Computed values

r²SCAN+rVV10 run on Cs2HgGeTe4 [I-42m] finished: formation energy = -0.66 eV per atom
optB86b-vdW run on tsumoite (bismuth monotelluride) finished: formation energy = -0.19 eV per atom [lab value: formation enthalpy = -34 kJ/mol (298 K, EMF of concentration cells)]
HSE06 run on Ta2Pd3Se8 [Pbam] finished: computed E_gap = 1.24 eV
r2SCAN run on Ti4SiC2 [P63/mmc], (0001) surface finished: work function Φ = 4.69 eV
HSE06+D3 run on Bi8Te3 [R-3m] finished: D_calc = 9.60 g/cc, formation energy ΔEcp relative to the most competing phases = 3 meV/atom
r2SCAN run on Rb2CdSnO4 [I-4] finished: highest piezoelectric coupling k² for thickness-shear vibration = 44.4 %
r2SCAN run on InTaS2 [P-6m2] finished: volume per atom = 20.9 Å³ per atom
r²SCAN+U run on MnPdSeO6 [P-31c] finished: magnetic moment = 0.00 Bohr magnetons per atom
r²SCAN+rVV10 run on Ta5W3 [P4/mmm], (1 0 2) surface finished: surface formation energy = 3.55 J/m^2
r2SCAN run on Sc6Se5 [C2/m] finished: formation energy = -1.61 eV per atom
r2SCAN run on Li7In2 [P-3m1] finished: phonon-limited resistivity at 300 K along the most conductive direction (r2SCAN) = 19.90 μΩ·cm
r²SCAN+rVV10 run on K2SnSe3 [P-1], (2 1 0) surface finished: surface formation energy = 0.25 J/m^2
PBEsol run on V4W3Al [Pmmm] finished: formation energy = -0.11 eV per atom
r2SCAN run on Mg2SnSiP4 [I-4], (1 1 0) surface finished: surface formation energy = 0.85 J/m^2
r2SCAN run on Ba3CuZn3 [C2/m] finished: second-largest principal plasma energy ħω_p as a fraction of the largest = 0.90, solar absorptance of a flat surface = 37 %, luminous transmittance in daylight (200 nm film) = 0.00 %, plasmonic quality factor −ε1/ε2 at 555 nm = 0.74, spectral reflectance at 555 nm = 60 %, reflectance difference between polarizations at 555 nm = 12 points
r²SCAN+rVV10 run on sulvanite-type copper vanadium telluride finished: highest principal lattice thermal conductivity (LTC) at 300 K from an r2SCAN phonon BTE calculation = 6.78 W m-1 K-1
r2SCAN run on K2Sb4O11 [C2/m] finished: ε∞ (r2SCAN) = 3.05
r²SCAN+U+rVV10 run on CrO(PO4) [P4/n] finished: volume per atom = 10.9 Å³ per atom
HSE06 run on Mg2TiO2(BO3) [Pbam] finished: computed E_gap = 2.76 eV
r2SCAN run on BaCaTi2O6 [P4/mmm], (1 1 0) surface finished: IP = 6.00 eV
HSE06 run on Ba3Nb2O7 [I4/mmm] finished: D_calc = 6.57 g/cc, formation energy ΔEcp relative to the most competing phases = 33 meV/atom
r²SCANh run on SrGaTaO5 [C2/c] finished: computed minimum direct band gap = 5.15 eV, computed fundamental gap including spin–orbit effects = 5.04 eV, D_calc = 6.40 g/cc, formation energy ΔEcp relative to the most competing phases = -6 meV/atom
r²SCAN+rVV10 run on ZrNbMo [P4/nmm] finished: D_calc = 8.34 g/cc, formation energy ΔEcp relative to the most competing phases = 71 meV/atom, cohesive energy (E_coh) = 6.27 eV per atom, Fermi-level density of states = 1.12 per eV per atom
r2SCAN run on TiNb5 [C2/m] finished: magnetic moment = 0.00 Bohr magnetons per atom
HSE06, on the structure from r²SCAN+U, of the electrons alone, at long wavelengths run on MgFeGe2O6 [C2/c] finished: double refraction = 0.046, refr. index = 1.845
HSE06 run on calcite-type aluminium orthoborate [R-3c] finished: magnetic moment = 0.00 Bohr magnetons per atom
HSE06 run on Ce3GeO8 [I-42m] finished: computed minimum direct band gap = 3.41 eV
r²SCAN+rVV10 run on In2SbP [I-42d] finished: B0 = 57 GPa
r2SCAN run on magnesium aluminum oxide spinel finished: dE_g/dT near 300 K (fixed lattice, r2SCAN phonons) = -0.529 meV/K
HSE06 run on Rb2FeF4 [I4/mmm] finished: Δn at 193 nm (HSE06 bands) = 0.007, HSE06 refractive index at 193 nm = 1.57
r²SCAN+rVV10 run on Ga2SiSe [I-42d] finished: B0 = 66 GPa
PBEsol+U run on TiV15O24 [P1] finished: static k value = 26.4